Computed values

We ran r2SCAN+D4 on C3S2 (Cmce) (+4.5% shear strain between [100] and [010]) and found that its calculated band gap is 2.32 eV. We ran B3LYP on cubic antiperovskite Ca3GeO (Pm-3m) (at 2 GPa) and found that its onset energy of strong light absorption (abs. coeff. 10/μm) is 1.425 eV, its reflectivity at 589 nm is 33.65 %, its refractive index n (λ = 589 nm) is 3.368, its imaginary part of the refractive index at 589 nm is 1.107, its refractive index n (λ = 193 nm) is 1.064 and its imaginary part of the refractive index at 193 nm is 1.833. We ran r²SCAN on tetragonal Cu2 Ge12 La1 Sr1 (I4/mmm) and found that its mean atomic volume is 20.6 Å³ per atom. When CsAuHgS2 (Cmme) is calculated with r²SCAN, the E_f is -0.65 eV per atom. When trigonal La3 Lu2 O9 Y1 (P3m1) (uniaxially strained by +0.5% along [0001]) is calculated with PBEsol, the energy difference ΔE with respect to the unstrained lattice is 0.088 meV per atom and the uniaxial stress σ (positive in tension) is 0.524 GPa. We ran r2SCAN+SOC on AgMnS2 (R3m) and found that its net spin moment is 0.82 μ_B/atom. When monoclinic Hf2 Nb1 Se6 (C2/m) (keeping the Hf2VSe6 lattice) is calculated with TASK, the density of states within about 0.2 eV of the Fermi energy is 0.317 states/eV per atom. When rhombohedral Cd1 F6 Mo1 (R-3) (biaxial ε_∥ = +1.6%, (0001) plane) is calculated with r2SCAN+rVV10, the largest local spin magnetic moment μ_spin is 1.278 μB, the energy difference ΔE with respect to the unstrained lattice is 0.687 meV per atom and the average in-plane stress (tensile positive) is 0.466 GPa. When C3Si2 (Imma) is calculated with PBEsol, the E_f is 0.46 eV per atom. We ran r²SCAN on monoclinic Bi1 Lu1 O7 Si2 (C2) and found that its calculated smallest direct gap is 4.111 eV. We ran mBJ on Sr2Sc2O5 (P4/mmm) (-3% uniaxial strain along [100], other dimensions held) and found that its electron effective mass is 0.86 m_e. We ran MN15-L on cubic manganese sesquioxide and found that its largest local spin magnetic moment μ_spin is 4.201 μB. In the lab, Mn2O3 (Pbca) shows an ordered moment of 3.3 μB (for Mn, 2 K, neutron powder diffraction). We ran PBEsol on c-titanium disulfide and found that its reflectivity at 589 nm is 37.65 %, its refractive index n (λ = 589 nm) is 2.220, its imaginary part of the refractive index at 589 nm is 1.968, its refractive index n (λ = 193 nm) is 1.106 and its imaginary part of the refractive index at 193 nm is 1.824. Experimentally, TiS2 (P-3m1) has a refractive index of 3.79 (at 589 nm, only one index listed). When Ta2SnO6 (C2/c) (-2% uniaxial strain along [010]) is calculated with DD-r2SCANH, the calculated band gap is 3.54 eV. We ran HSE06 on cubic Al4 Mg1 O8 Zn1 (F-43m) (at 8 gigapascals) and found that its calculated smallest direct gap is 6.768 eV. We ran rVV10 on monoclinic C5H5BO4 (P2_1/c) (biaxial ε_∥ = -2.4%, (001) plane) and found that its mean atomic volume is 9.2 Å³ per atom. Experiment gives unstrained C5H5BO4 (P21/c) a volume of 9.85 Å³/atom (100 K, diffraction). We ran MACE-MPA-0 (machine-learned potential) on Co5Al7 (Amm2) (+3% shear strain between [100] and [010]) and found that its energy difference ΔE with respect to the unstrained lattice is 3.424 meV per atom and its shear stress is 2.857 GPa. When orthorhombic C4 Si3 Ti1 (Amm2) is calculated with MACE-MPA-0 (machine-learned potential) (remark: without LO-TO splitting), the highest-frequency Γ mode without LO–TO splitting is 681 cm-1. We ran PBEsol on hexagonal Al1 Cr1 Pt1 (P6_3/mmc) (remark: not the ground state) and found that its mean atomic volume is 14.3 Å³ per atom. When hexagonal Ag1 Sc1 Zn4 (P6_3mc) is calculated with PET-OMAD-S (machine-learned potential), the E_f is -0.23 eV per atom. When hexagonal iron carbodiimide (P6_3/mmc) is calculated with mBEEF (remark: not the ground state), the net spin moment is 1.00 μ_B/atom. When rhombohedral Cd5 Hg2 Se7 (R3m) is calculated with HSE06, the E_f is -0.63 eV per atom. When SbS2 (C2/m) is calculated with LDA, the directionally averaged hole effective mass (harmonic mean) is 0.297 m_e. We ran PBEsol on tetragonal C1 Co2 Mg1 Rh1 (P4/mmm) (biaxial ε_∥ = +2.25%, (001) plane) and found that its net spin moment is 0.20 μ_B/atom.